- S₄SnSr₂ (Ama2): GGA-PBEsol volume 26.2 Å³ per atom; vs expt.: volume 26.61 Å³/atom (diffraction)
- H₂K₂Pd (I4/mmm): DFT-LDA lowest optical phonon at the zone centre (negative if imaginary) 84.15 cm⁻¹